1. hexagonal WMo<sub>2</sub>TaN<sub>4</sub> (P-6m2), Sn replacing Mo, on 1 of 8 sublattice sites: AM05 density of states within about 0.4 eV of the Fermi level 0.332 states/eV per atom
2. orthorhombic FeCo<sub>2</sub>Ni (Cmmm): GGA-PBE density of states within about 0.4 eV of the Fermi level 1.062 states/eV per atom, spin polarisation near the Fermi level -60.58 %, largest spin moment on one atom 2.561 μB
3. trigonal CoPtNi (P3m1), neutral Co antisite on the Pt site, 27-site supercell: r²SCAN density of states within about 0.4 eV of the Fermi level 0.985 states/eV per atom, spin polarisation near the Fermi level -67.44 %, net spin moment of the cell 28.12 μB, largest spin moment on one atom 2.010 μB
4. ZrTa2C3 (C2/m): GGA-PBEsol density of states within about 0.4 eV of the Fermi level 0.294 states/eV per atom
5. cubic RuNiAl<sub>2</sub> (Fm-3m), neutral Ru antisite on the Ni site, 32-site supercell: GGA-PBEsol density of states within about 0.4 eV of the Fermi level 0.274 states/eV per atom
6. cubic Ta<sub>3</sub>Nb (Fm-3m), Li replacing Ta (next to 4 Nb and 4 Ta), on 1 of 24 sublattice sites: r²SCAN density of states within about 0.4 eV of the Fermi level 1.182 states/eV per atom
7. ZrTiC2 (R-3m), P substituting for C, 12.5% P: WC density of states within about 0.4 eV of the Fermi level 0.219 states/eV per atom
8. rhombohedral CdGePAs (R3m), Se replacing As, on 1 of 7 sublattice sites: GGA-PBEsol density of states within about 0.4 eV of the Fermi level 0.351 states/eV per atom
9. cubic Li<sub>3</sub>Ag (Fm-3m): WC density of states within about 0.4 eV of the Fermi level 0.357 states/eV per atom
10. cubic NaMg<sub>4</sub>Sc (F-43m): GGA-PBE density of states within about 0.4 eV of the Fermi level 0.784 states/eV per atom
11. monoclinic TiSnSe<sub>4</sub> (P2<sub>1</sub>/m): DFT-LDA (remark: doubtful: the average over energy may be far from the value at the Fermi level itself, and can even change the other way) density of states within about 0.4 eV of the Fermi level 0.309 states/eV per atom
12. B2 CoFe (Pm-3m), neutral Fe vacancy, 32-atom cell: GGA-PBE density of states within about 0.4 eV of the Fermi level 0.563 states/eV per atom, spin polarisation near the Fermi level -47.69 %, net spin moment of the cell 69.45 μB, largest spin moment on one atom 2.868 μB
13. rutile VO<sub>2</sub>, N replacing O, on 1 of 16 sublattice sites: GGA-PBEsol density of states within about 0.4 eV of the Fermi level 0.538 states/eV per atom, spin polarisation near the Fermi level 66.74 %, net spin moment of the cell 6.81 μB, largest spin moment on one atom 0.735 μB
14. tetragonal CdZnO<sub>2</sub> (P4/mmm), neutral vacancy on the O sublattice (next to 4 Cd and 2 Zn), 32-site supercell: DFT-LDA (remark: doubtful: the average over energy may be far from the value at the Fermi level itself, and can even change the other way) density of states within about 0.4 eV of the Fermi level 0.033 states/eV per atom
15. tetragonal CaN<sub>2</sub> (I4/mmm): GGA-PBEsol density of states within about 0.4 eV of the Fermi level 0.443 states/eV per atom
16. NbNiSi (F-43m), neutral Ni-on-Nb antisite, 24-atom cell: r2SCAN+rVV10 density of states within about 0.4 eV of the Fermi level 0.581 states/eV per atom
17. CsCl-type LaZn: r²SCAN density of states within about 0.4 eV of the Fermi level 0.929 states/eV per atom
18. AgCuAl6 (P4/mmm), Pt substituting for Cu, 1 in 4: DFT-LDA density of states within about 0.4 eV of the Fermi level 0.354 states/eV per atom
19. cubic CuPt<sub>3</sub>Al<sub>12</sub> (Im-3m): GGA-PBE density of states within about 0.4 eV of the Fermi level 0.393 states/eV per atom, energy of mixing from CuAl3 and PtAl3 in the Pm-3m structure -3.006 meV/atom
20. cubic Ti<sub>3</sub>Sb, P replacing Sb, doped with 12.5% phosphorus: optB88-vdW density of states within about 0.4 eV of the Fermi level 1.435 states/eV per atom
21. orthorhombic TaWC<sub>2</sub> (Pmm2), neutral vacancy on the Ta sublattice, 32-site supercell: GGA-PBEsol density of states within about 0.4 eV of the Fermi level 0.465 states/eV per atom
22. Sr2TiNbO6 (I4/m): SCAN density of states within about 0.4 eV of the Fermi level 0.220 states/eV per atom
23. rhombohedral Zr<sub>4</sub>C<sub>3</sub>N (R-3m): GGA-PBEsol density of states within about 0.4 eV of the Fermi level 0.171 states/eV per atom
24. hexagonal MnB<sub>2</sub> (P6/mmm): GGA-PBE density of states within about 0.4 eV of the Fermi level 0.210 states/eV per atom, largest spin moment on one atom 2.494 μB [observed: ordered moment = 2.6 μB (powder, for Mn, neutron diffraction)]